Simulation summary

At the GGA-PBE level, Mn2Fe2PdNi3 (Pmmm) (+0.75% uniaxial strain along [010]) shows a volume of 12.5 Å³/atom. According to GGA-PBE, TiVZn6 (P4/mmm) (+1.5% uniaxial strain along [110]) has a density of states within about 0.2 eV of the Fermi level of 0.662 states/eV per atom, an energy relative to the unstrained cell of 1.343 meV/atom and a uniaxial stress, positive in tension of 1.899 GPa. At the GGA-PBEsol level, α-PbO2-type SnO2 (Pbcn) shows a density of 6.992 g/cm³, a mean distance to the nearest neighbour of 2.041 Å, a lattice constant a of 4.743 Å, a lattice constant b of 5.751 Å, a lattice constant c of 5.248 Å and a shortest distance from Sn to another atom of 2.041 Å. When it is measured, a = 4.714, b = 5.727, c = 5.214 Å (powder, X-ray diffraction, on the paper's own axes). When SnO2 (tetragonal, P42/mnm) is measured, the density is 6950 kg/m³ (293 K). According to r²SCAN, intermetallic Nd2Au2GaBi (P-6m2, no. 187) has a net moment of 1.22 μB/atom. According to PET-MAD-S 1.6 (machine-learned potential), a two-dimensional structure of Mo2W2S5Se3 has an energy of formation of -0.85 eV/atom. According to r²SCAN, NaAu3Se2 (P-3m1) has a calculated smallest direct gap of 1.503 eV. At the GGA-PBE level, Zn2Ni3O5 (zinc nickel oxide) (R-3m, no. 166) (spins ferromagnetic) (remark: doubtful: the gap is so narrow that the bands may be crossed or inverted) shows a calculated band gap of 0.05 eV. At the MACE-MPA-0 (machine-learned potential) level, CsTi2P2 (cesium titanium phosphide) (I4/mmm, no. 139) shows a volume of 26.0 Å³/atom. At the revPBE level, Mn2BiCl (manganese bismuth chloride) (P3m1, no. 156) shows a net moment of 0.00 μB/atom. According to GGA-PBE, TaNbO4 (tantalum niobium oxide) (P21/c, no. 14) has a mean distance from the Nb site to its 6 nearest neighbours of 2.111 Å. According to HSE06@PBE, GaInPAs (I212121, no. 24) (-1.5% uniaxial strain along [010]) has a calculated band gap of 1.09 eV. According to GGA-PBE, CaSO4 (F-43m, no. 216) (+1% uniaxial strain along [001]) has an energy relative to the unstrained cell of 0.086 meV/atom and a uniaxial stress, positive in tension of 0.101 GPa.